{"compound": "pyrite-type magnesium peroxide", "system": "point defect Br_Mg, on 1 of 8 sublattice sites", "method": "LAK", "theoretical widest gap in the density of states around EF [eV]": 1.996, "theoretical energy gap between occupied and unoccupied states [eV]": 1.122, "experiment": "MgO2 (Pa-3): optical gap = 4.41 eV (nanostructure, UV-Vis absorption)"}
{"compound": "CdI2-type tin diselenide", "method": "r2SCAN", "theoretical widest gap in the density of states around EF [eV]": 0.925, "theoretical energy gap between occupied and unoccupied states [eV]": 0.925, "experiment": "band gap = 1.21 eV (300 K, piezoreflectance)"}